We ran DFT-r2SCAN on Ac2SbO2 [Cmce] and found that its volume is 26 Å³/atom.
We ran BEEF-vdW on Mg2Zr3 [P-3m1] and found that its volume is 23 Å³/atom.
We ran DFT-HSE06 on ZnGa2GeN4 [I-4] and found that its volume is 11 Å³/atom.
When La3C4Cl [Immm] is calculated with r²SCAN+rVV10, the volume is 19 Å³/atom.
We ran r²SCAN+rVV10 on Ba3(BO3)P [P63/mmc] and found that its volume is 22 Å³/atom. In experiments on it, the volume is 22.13 Å³/atom (diffraction).
When Li2SrNb2O7 [Cmc21] is calculated with DFT-r2SCAN, the volume is 12 Å³/atom. In experiments on Li2SrNb2O7 (I4/mmm), the volume is 11.76 Å³/atom (diffraction).
We ran rev-vdW-DF2 on PbGeS2 [P21/m] and found that its volume is 24 Å³/atom.
We ran DFT-r2SCAN on CaPtAl [Pnma] and found that its volume is 20 Å³/atom. In the lab, it shows a volume of 19.82 Å³/atom (293 K, diffraction).
We ran DFT-r2SCAN on Ca2Pd6H [R3m] and found that its volume is 15 Å³/atom.
When Tb5Al4C6H2 [R3m] is calculated with DFT-r2SCAN, the volume is 14 Å³/atom.
We ran DFT-r2SCAN on Ru2Pd3 [R-3m] and found that its volume is 14 Å³/atom.
When Cs2HfO3 [Cmce] is calculated with DFT-HSE06, the volume is 25 Å³/atom.
When Si7P6S2 [P2/m] is calculated with DFT-r2SCAN, the volume is 25 Å³/atom.
When CuAlHfSe4 [I-4] is calculated with r²SCAN+rVV10, the volume is 25 Å³/atom.
We ran DFT-r2SCAN on Rb3MgH5 [P4/mmm] and found that its volume is 19 Å³/atom. In the lab, Rb3MgH5 (P4/ncc) shows a volume of 22.23 Å³/atom (diffraction).
We ran r²SCAN+D4 on ZnW2S7 [C2] and found that its volume is 25 Å³/atom.